Task: estimate the TPSS result for MgSn3N in Pm-3m.
Answer: density of states within about 0.2 eV of the Fermi energy 0.886 states/eV per atom

Q: What does HSE give for Ba2ZnUO6 in Fm-3m, #225?
A: The mass per unit volume is 7.579 g/cm³, the mean nearest-neighbour distance is 2.250 Å, the lattice parameter a is 8.391 Å and the avg. NN distance at the Zn site (6 neighbors) is 2.134 Å.
Measurements on it find a = 8.397 Å (experimental value quoted from Galasso).

Q: What does WC give for In2SnS in I-42d?
A: The E_form is -0.21 eV per atom.

Task: estimate the GGA-PBEsol result for Ag in Im-3m (at 7.5 GPa).
Answer: density of states within about 0.2 eV of the Fermi energy 0.268 states/eV per atom and mean carrier speed at the Fermi energy 14.04 10⁵ m/s